Within r²SCAN+rVV10, As1 In1 [R3m, no. 160] (temperature: 300, grain: 50) is found to have a c-axis lattice thermal conductivity at room temperature from the Boltzmann transport equation with r2SCAN of 22.44 W/m·K and a fraction of lattice thermal conductivity κL retained in 50 nm grains at room temperature in r2SCAN with van der Waals interactions of 23 %. In experiments on As1 In1 (F-43m), the thermal conductivity is 25.7 W/(m K) (single crystal, 302 K).
Within r²SCAN+rVV10, Sc1 Si1 Te3 [R-3, no. 148] (temperature: 300) is found to have a c-axis lattice thermal conductivity at room temperature from the Boltzmann transport equation with r2SCAN of 1.13 W/m·K.
G-type La2Si2O7 (temperature: 300) was studied in r2SCAN, where its c-axis lattice thermal conductivity at room temperature from the Boltzmann transport equation with r2SCAN equals 1.61 W/m·K.
Within r2SCAN, NiAs-type MgSe (temperature: 300) is found to have a c-axis lattice thermal conductivity at room temperature from the Boltzmann transport equation with r2SCAN of 6.11 W/m·K.
zinc-blende AlAs [F-43m] (temperature: 300) was studied in r²SCAN+rVV10, where its c-axis lattice thermal conductivity at room temperature from the Boltzmann transport equation with r2SCAN equals 100.45 W/m·K. As measured, it has a thermal conductivity of 91 W/(m K) (zincblende, 298 K).
Ge1 In1 Te3 [P-31m, no. 162] was studied in r²SCAN+rVV10, where its c-axis lattice thermal conductivity at room temperature from the Boltzmann transport equation with r2SCAN equals 0.76 W/m·K, its phonon MFP at 50% of cumulative κL at room temperature from the Boltzmann transport equation with r2SCAN equals 35.7 nm and its 4ph scattering rate Γ_4ph normalised by the total rate for heat-carrying modes at room temperature (BTE with r2SCAN force constants) equals 7.0 %. When Ge1 In1 Te3 (R-3) is measured, the thermal conductivity is 0.78 W/(m K) (polycrystal, 295 K, laser flash with Dulong-Petit heat capacity).
Nd1 Rb1 Te2 [R-3m, no. 166] (temperature: 300) was studied in r²SCAN+rVV10, where its c-axis lattice thermal conductivity at room temperature from the Boltzmann transport equation with r2SCAN equals 1.95 W/m·K.
Within r2SCAN, Th3As4 [I-43d] (temperature: 300, grain: 20) is found to have a c-axis lattice thermal conductivity at room temperature from the Boltzmann transport equation with r2SCAN of 3.26 W/m·K. In experiments on it, the thermal conductivity is 5.44 W/(m K).
La2Hf2O5S2 [I4/mmm] (temperature: 300) was studied in r2SCAN, where its c-axis lattice thermal conductivity at room temperature from the Boltzmann transport equation with r2SCAN equals 4.73 W/m·K.
Within r²SCAN+rVV10, WMoTe4 [P-6m2] (temperature: 300) is found to have a c-axis lattice thermal conductivity at room temperature from the Boltzmann transport equation with r2SCAN of 1.70 W/m·K.
As1 Ge2 Si1 [R-3m, no. 166] (temperature: 300) was studied in r²SCAN+D4, where its c-axis lattice thermal conductivity at room temperature from the Boltzmann transport equation with r2SCAN equals 4.42 W/m·K.
Ag2 O3 Pd1 [R3c, no. 161] (temperature: 300) was studied in r2SCAN, where its c-axis lattice thermal conductivity at room temperature from the Boltzmann transport equation with r2SCAN equals 2.80 W/m·K.
Cu3 O11 Ta3 Ti1 [Cc, no. 9] (temperature: 300) was studied in r2SCAN, where its c-axis lattice thermal conductivity at room temperature from the Boltzmann transport equation with r2SCAN equals 2.11 W/m·K.
C7 Ca6 Mg1 O21 [R-3, no. 148] (temperature: 300) was studied in r2SCAN, where its c-axis lattice thermal conductivity at room temperature from the Boltzmann transport equation with r2SCAN equals 1.55 W/m·K.
Within r2SCAN, Al2TiO5 [Pnma] (temperature: 300) is found to have a c-axis lattice thermal conductivity at room temperature from the Boltzmann transport equation with r2SCAN of 12.34 W/m·K. As measured, Al2TiO5 (tialite, Cmcm) has a thermal conductivity of 2 W/(m K) (ceramic, sintered at 1500 C, density only 2.9-3.0 g/cm3).
C1 Ga1 Ge1 N1 [P3m1, no. 156] (temperature: 300) was studied in r2SCAN, where its c-axis lattice thermal conductivity at room temperature from the Boltzmann transport equation with r2SCAN equals 166.43 W/m·K.
chalcopyrite LiAlTe2 (temperature: 300) was studied in r²SCAN+rVV10, where its c-axis lattice thermal conductivity at room temperature from the Boltzmann transport equation with r2SCAN equals 7.51 W/m·K.
Ac1 Al1 O3 [Pm-3m, no. 221] (temperature: 300) was studied in r2SCAN, where its c-axis lattice thermal conductivity at room temperature from the Boltzmann transport equation with r2SCAN equals 15.78 W/m·K.
Within r2SCAN, BeNb2SiO8 [I-4m2] (temperature: 300) is found to have a c-axis lattice thermal conductivity at room temperature from the Boltzmann transport equation with r2SCAN of 8.46 W/m·K.
Within r2SCAN, Cs2 Cu1 Nb1 Te4 [Fddd, no. 70] (temperature: 300) is found to have a c-axis lattice thermal conductivity at room temperature from the Boltzmann transport equation with r2SCAN of 0.17 W/m·K.
Within r²SCAN+D4, Ge1 I2 La2 [R-3m, no. 166] (temperature: 300) is found to have a c-axis lattice thermal conductivity at room temperature from the Boltzmann transport equation with r2SCAN of 0.63 W/m·K.
Cs4 Ge1 Pb3 [P-43n, no. 218] (temperature: 300) was studied in r²SCAN+rVV10, where its c-axis lattice thermal conductivity at room temperature from the Boltzmann transport equation with r2SCAN equals 0.23 W/m·K.
Within r2SCAN, Mg2HgTe3 [I-4m2] (temperature: 300) is found to have a c-axis lattice thermal conductivity at room temperature from the Boltzmann transport equation with r2SCAN of 0.89 W/m·K.
CaZnSnP2 [P63mc] (temperature: 300) was studied in r²SCAN+rVV10, where its c-axis lattice thermal conductivity at room temperature from the Boltzmann transport equation with r2SCAN equals 3.73 W/m·K.
Within r2SCAN, B1 Be2 Cu1 S4 [I-4, no. 82] (temperature: 300) is found to have a c-axis lattice thermal conductivity at room temperature from the Boltzmann transport equation with r2SCAN of 20.34 W/m·K.
Within r2SCAN, Cu3Au3Ta2Te8 [R3m] (temperature: 300) is found to have a c-axis lattice thermal conductivity at room temperature from the Boltzmann transport equation with r2SCAN of 1.84 W/m·K.
Ge1 Hf1 O4 [I4_1/amd, no. 141] (temperature: 300) was studied in r2SCAN, where its c-axis lattice thermal conductivity at room temperature from the Boltzmann transport equation with r2SCAN equals 14.38 W/m·K and its ratio of lattice thermal conductivity to coefficient of linear thermal expansion at room temperature (r2SCAN) equals 4.70 MW/m.
β-SiC (temperature: 300, grain: 20) was studied in r2SCAN, where its c-axis lattice thermal conductivity at room temperature from the Boltzmann transport equation with r2SCAN equals 491.78 W/m·K. Experiment gives it a thermal conductivity of 5 W/(cm K) (3C, 298 K).
Within r²SCAN+rVV10, GaAlTe2 [R3m] (temperature: 300) is found to have a c-axis lattice thermal conductivity at room temperature from the Boltzmann transport equation with r2SCAN of 1.68 W/m·K.
O6 Pb1 Te1 Ti1 [Pna2_1, no. 33] (temperature: 300) was studied in r2SCAN, where its c-axis lattice thermal conductivity at room temperature from the Boltzmann transport equation with r2SCAN equals 3.71 W/m·K.
Ag2 Cd1 Ge1 S4 [I-42m, no. 121] (temperature: 300) was studied in r2SCAN, where its c-axis lattice thermal conductivity at room temperature from the Boltzmann transport equation with r2SCAN equals 0.47 W/m·K.
Within r2SCAN, CsRbHf6O13 [Cm] (temperature: 300) is found to have a c-axis lattice thermal conductivity at room temperature from the Boltzmann transport equation with r2SCAN of 3.67 W/m·K.